Computed values

With AM05, we obtain for HfTi2Au2NiAl3 (Amm2) (on the lattice of HfTi2Rh2NiAl3) a density of states N(E) averaged over approximately E_F ± 0.2 eV of 0.695 states/eV per atom.
With r2SCAN, we obtain for tetragonal SrHfO3 (I4/mcm) a volume per atom of 13.7 Å3/atom.
Calculations on Ag8Sn3Ge (P1) with SevenNet-l3i5 (machine-learned potential) yield a bulk modulus of 71 GPa.
Experimentally, unstrained TaS2 (2H, P63/mmc) has a highest zone-centre phonon of 404 cm⁻¹ (single crystal, 300 K, Raman spectroscopy). With r²SCAN+D3(BJ), we obtain for TaS2 (R-3m) (-2.4% biaxial strain in the (0001) plane) (remark: without LO-TO splitting) a highest phonon wavenumber at q = 0 (without LO–TO splitting) of 391 cm-1.
Calculations on LiAgTa2O6 (R3) with mTASK yield a theoretical E_gap of 3.16 eV.
With HSE06, we obtain for BiSF (P63mc) a theoretical lowest direct bandgap of 2.687 eV.
With r2SCAN, we obtain for ZnPbSn2P3Sb (P1) (+1% biaxial strain in the (100) plane, other dimensions held) a lowest zone-centre optic mode frequency (negative when imaginary) of 56.02 cm-1.
With AM05, we obtain for BaCaZn2In2 (P-3m1) an enthalpy of formation of -0.36 eV per atom.